DFT results

When BaSrCu3O5 in Amm2 (-1% biaxial strain in the (001) plane) is calculated with HSE06, the density of states within about 0.2 eV of the Fermi energy is 0.123 states/eV per atom, the strain-induced change in total energy is -5.422 meV/atom and the mean in-plane stress (negative in compression) is 3.962 GPa.
When double perovskite strontium aluminum tantalate in Fm-3m, #225 is calculated with r²SCAN, the lowest zone-centre optic mode frequency (negative when imaginary) is 48.70 cm-1, the average ε∞ is 4.016, the isotropically averaged refractive index n(λ → ∞) is 2.004 and the birefringence (ne − no) is 0.000.
We ran GGA-PBEsol on AlCu2Ba in R-3m, #166 (ε_[0001] = +2.25%, uniaxial) and found that its density of states within about 0.2 eV of the Fermi energy is 0.510 states/eV per atom, its ⟨vF⟩ is 5.743 10⁵ m/s, its strain-induced change in total energy is 2.290 meV/atom and its σ_uniaxial (tensile > 0) is 1.611 GPa.
We ran HSE06+D3(BJ) on Sn3PtS4Se2Te2 in P1 and found that its formation energy from the elements is -0.45 eV atom⁻¹.
When TlNaO2 in R3m, #160 is calculated with WC, the theoretical E_gap is 0.60 eV.
We ran r²SCAN on NbAsS in Immm, #71 (ε_[001] = +1.5%, uniaxial) and found that its density of states within about 0.2 eV of the Fermi energy is 0.763 states/eV per atom, its strain-induced change in total energy is 1.743 meV/atom and its σ_uniaxial (tensile > 0) is 2.277 GPa.
When GaNaFr2Cl6 in Fm-3m, #225 is calculated with N12, the average ε∞ is 2.927, the isotropically averaged refractive index n(λ → ∞) is 1.711 and the birefringence (ne − no) is 0.000.
We ran r²SCAN on barium orthostannate in P2_1/m, #11 and found that its CBM effective mass is 0.48 mₑ.
We ran GGA-PBEsol on orthorhombic lanthanum tantalate (biaxial ε∥ = -1.2%, (010) plane) and found that its static dielectric constant ε0 is 40.4. Experimentally, unstrained LaTaO4 (monoclinic P21/c) has a static permittivity of 21.2 (ceramic, 300 K, infrared reflectivity fit).
We ran LDA on ordered Cd0.75Zn0.25O in P-43m, #215 (biaxial ε∥ = +1%, (110) plane) and found that its strain-induced change in total energy is 1.008 meV/atom and its mean in-plane stress (negative in compression) is 1.314 GPa.
When AlLaH6 in Fm-3m, #225 is calculated with LAK, the formation energy from the elements is -0.21 eV atom⁻¹.
When AgPt8 in I4/mmm, #139 is calculated with rev-vdW-DF2 (remark: doubtful: it includes the strain energy of another functional's geometry), the formation energy from the elements is 0.03 eV atom⁻¹.
We ran AM05 on GaHg2CuSe4 in I-4, #82 and found that its lowest zone-centre optic mode frequency (negative when imaginary) is 25.20 cm-1.
We ran GGA-PBEsol on PdCu4In in F-43m and found that its bulk resistivity at room temperature is 14.1 micro-ohm cm.
When Cs2OsO2F4 in C2/m (-1.2% uniaxial strain along [001]) is calculated with GGA-PBEsol, the strain-induced change in total energy is 0.186 meV/atom and the σ_uniaxial (tensile > 0) is -0.270 GPa.
When Al2Co2Ti in I4/mmm, #139 is calculated with rev-vdW-DF2, the net magnetic moment μ is 0.51 μB per atom.
We ran HSE06 on ordered Cd0.4Hg0.6S0.6Se0.4 in Imm2, #44 (under biaxial strain of +2.4% in the (001) plane, other dimensions fixed) and found that its theoretical E_gap is 0.65 eV.
When KScTe2 in P-42_1m, #113 is calculated with AM05, the formation energy from the elements is -0.97 eV atom⁻¹.
We ran HSE06 on BaIn2O4 in P6322 and found that its ρ is 5.269 g/cm³, its nearest-neighbor distance averaged over all atoms is 2.149 angstrom, its lattice constant a is 5.772 angstrom, its lattice parameter c is 9.414 angstrom and its average distance from the In site to its 4 nearest neighbors is 2.030 angstrom.
When ordered Cu2ZnSi0.5Ge0.5S4 in Pm, #6 is calculated with r²SCAN, the formation energy from the elements is -0.64 eV atom⁻¹.
We ran optB88-vdW on Ga2In2Ca in P-3m1, #164 and found that its density of states within about 0.2 eV of the Fermi energy is 0.373 states/eV per atom.
When ordered Hf0.5Ti0.5RhAs in P-4m2, #115 is calculated with LDA, the average volume per atom is 17.1 Å3/atom.
When 1T-tantalum ditelluride in P-3m1, #164 is calculated with LDA, the lowest zone-centre optic mode frequency (negative when imaginary) is 116.2 cm-1.
When BaSi2 in P4332 (+1% biaxial strain in the (111) plane) is calculated with HISS, the theoretical minimum direct band gap is 0.508 eV, the strain-induced change in total energy is 2.249 meV/atom and the mean in-plane stress (negative in compression) is 1.409 GPa. Experiment gives BaSi2 (Pnma) a smallest direct gap of 1.39 eV (film, 500 nm, 295 K, direct absorption edge from photocurrent spectrum).